Simulation summary

In2AlAs3 (space group Imm2) | PET-MAD-S 1.6 (machine-learned potential) | formation enthalpy: -0.45 eV per atom
zircon-type ZrSiO4 | MACE-MPA-0 (machine-learned potential) | formation enthalpy: -3.28 eV per atom [experiment: formation enthalpy = -2033.4 kJ/mol (zircon, 298 K)]
ordered In1.5Al0.5O3 (space group Cm) | RPBE (remark: doubtful: it includes the strain energy of another functional's geometry) | formation enthalpy: -1.61 eV per atom
Pb3GeSSeTe2 (space group Pmm2) | rev-vdW-DF2 (remark: doubtful: it includes the strain energy of another functional's geometry) | formation enthalpy: -0.42 eV per atom
Li6GeMoO8 (space group P2) | DFT (PBE) | formation enthalpy: -2.03 eV per atom
HfSi2N4 (space group Pm) | LAK (remark: doubtful: it includes the strain energy of another functional's geometry) | formation enthalpy: -1.27 eV per atom
Sb2S3 (space group Pnma) | DFT-LDA | formation enthalpy: -0.34 eV per atom [experiment: formation enthalpy = -36 kcal/mol (298 K)]
Sn2Ge7Si3 (space group P3m1) | DFT-LDA (remark: doubtful: it includes the strain energy of another functional's geometry) | formation enthalpy: 0.09 eV per atom
TaNb2N3 (space group R32) | MACE-MPA-0 (machine-learned potential) | formation enthalpy: -1.09 eV per atom
BaSi (space group Cmcm) | optB88-vdW (remark: doubtful: it includes the strain energy of another functional's geometry) | formation enthalpy: -0.57 eV per atom [experiment: formation enthalpy = -100 kJ/mol (give or take 0.03, by Knudsen effusion)]
Ca2CuO3 (space group Immm) | revPBE (remark: doubtful: it includes the strain energy of another functional's geometry) | formation enthalpy: -2.10 eV per atom
Mg2SnSiN4 (space group Pc) | SevenNet-0 (machine-learned potential) | formation enthalpy: -0.80 eV per atom
C54 TiSi2 | DFT-LDA (remark: doubtful: it includes the strain energy of another functional's geometry) | formation enthalpy: -0.62 eV per atom [experiment: formation enthalpy = -42.9 kcal/mol, or -0.62 eV/atom (298 K)]
Ni4InSb (space group P-6m2) | DFT (PBE) (remark: doubtful: it includes the strain energy of another functional's geometry) | formation enthalpy: -0.05 eV per atom
TiSiO4 (space group P2/c) | DFT (PBE) (remark: doubtful: it includes the strain energy of another functional's geometry) | formation enthalpy: -2.72 eV per atom
Ga3Al3AsP2Sb3 (space group P31m) | PBE+D3(BJ) | formation enthalpy: -0.23 eV per atom
MnFeRh2 (space group Fm-3m) | DFT (PBE) (remark: doubtful: it includes the strain energy of another functional's geometry) | formation enthalpy: -0.07 eV per atom
BaAlBTiO6 (space group R3) | DFT (PBEsol) (remark: doubtful: it includes the strain energy of another functional's geometry) | formation enthalpy: -2.88 eV per atom
YAl3N4 (space group Cmmm) | SevenNet-l3i5 (machine-learned potential) | formation enthalpy: -1.14 eV per atom
Ga3AlO6 (space group R3) | PBEsol+D3(BJ) (remark: doubtful: it includes the strain energy of another functional's geometry) | formation enthalpy: -2.29 eV per atom
ordered Hf0.125Zr0.875N (space group C2/m) | DFT-LDA (remark: doubtful: it includes the strain energy of another functional's geometry) | formation enthalpy: -2.40 eV per atom
Sr2Ca2SnGe (space group Pmn21) | DFT (PBEsol) | formation enthalpy: -0.66 eV per atom
MoAs (space group I41md) | PET-OMat-S (machine-learned potential) | formation enthalpy: -0.19 eV per atom
GaBAs2 (space group Pmn2_1) | PBEsol+D3(BJ) | formation enthalpy: -0.03 eV per atom